Computed values

Q: What does r2SCAN give for In6Au4K (P-6m2, #187)?
A: The V/N is 23.3 Å^3/atom.
When it is measured, the volume is 22.70 Å³/atom (293 K, diffraction).

Q: What does r²SCAN+U give for Cr5O8 (C2/m, #12)?
A: The V/N is 9.8 Å^3/atom.

Task: estimate the r2SCAN result for AlAgCa2 (P4/mmm, #123).
Answer: free-carrier plasma frequency 5.23 eV, rms band velocity at the Fermi level 6.65 ×10⁵ m/s, interconnect figure of merit ρλ 13.0 ×10⁻¹⁶ Ω m², ħω_p,min 4.72 eV, plasma frequency along the direction where it is highest 5.47 eV and product of resistivity and electron mean free path along the most favourable axis 12.1 ×10⁻¹⁶ Ω m²

Task: estimate the r2SCAN result for ZnPdZr6 (Pm-3, #200).
Answer: E_form -0.20 eV/atom

Q: What does r2SCAN give for Zn3CuHf2 (Pmm2, #25)?
A: The shear modulus is 68.4 GPa, the E-modulus is 174 GPa, the Poisson coefficient is 0.27, the ρ is 10.6 g/cm3, the incompressibility K is 125 GPa and the universal anisotropy index (5G_V/G_R + K_V/K_R − 6) is 0.35.

Q: What does r²SCAN+U give for Ti2Ba2O5 (P4/mmm, #123)?
A: The E_form is -3.12 eV/atom.

Q: What does r²SCAN+U give for Pu2NpBa3O9 (P-3m1, #164)?
A: The Ba 5p PDOS per atom integrated over occupied states is 5.9, the DOS-weighted average of E − E_VBM over occupied Ba 5p states is -13.25 eV, the Np 6d PDOS per atom integrated over occupied states is 1.5, the DOS-weighted average of E − E_VBM over occupied Np 6d states is -4.19 eV, the Np 5f PDOS per atom integrated over occupied states is 3.8 and the DOS-weighted average of E − E_VBM over occupied Np 5f states is -0.89 eV.

Task: estimate the r²SCAN+U shifted to the HSE06 gap result for Rb3Pb2CoF9 (P-3m1).
Answer: E_onset (direct absorption, α = 1/μm) 5.23 eV, calculated onset energy in excess of the band gap E_g 0.38 eV, E_onset (direct absorption, α = 10/μm) 5.63 eV, direct absorption coefficient at 589 nm 0.00 per μm and theoretical maximum power conversion efficiency of a 0.5 μm thick solar cell from direct absorption 0.0 %

Q: What does r2SCAN give for InZn2Sc8 (C2/m, #12)?
A: The spontaneous magnetization is 0.017 T and the DOS spin polarization at E_F is 1 %.

Q: What does r²SCAN+rVV10 give for AgCeCsSe3 (P21/m, #11)?
A: The average QTAIM atomic volume of Cs is 38.1 Å3, the average QTAIM atomic volume of Ag is 20.5 Å3, the average QTAIM atomic volume of Ce is 19.5 Å3 and the average QTAIM atomic volume of Se is 35.8 Å3.

Task: estimate the r2SCAN result for Ta5CrFe4 (P4/mmm).
Answer: electric field gradient (EFG) V_zz at chromium nuclei 2.10 ×10²¹ V/m², EFG asymmetry parameter η at the Cr site 0.00, magnitude of C_Q(Cr) 7.62 MHz and highest-frequency Cr NQR line 3.81 MHz

Task: estimate the r2SCAN result for BaCuCmO2(BO3) (P4bm, #100).
Answer: minimum B–O interatomic distance 1.38 Å, minimum Cu–O interatomic distance 1.93 Å, d_NN(Cm–O) 2.46 Å and minimum Ba–O interatomic distance 2.79 Å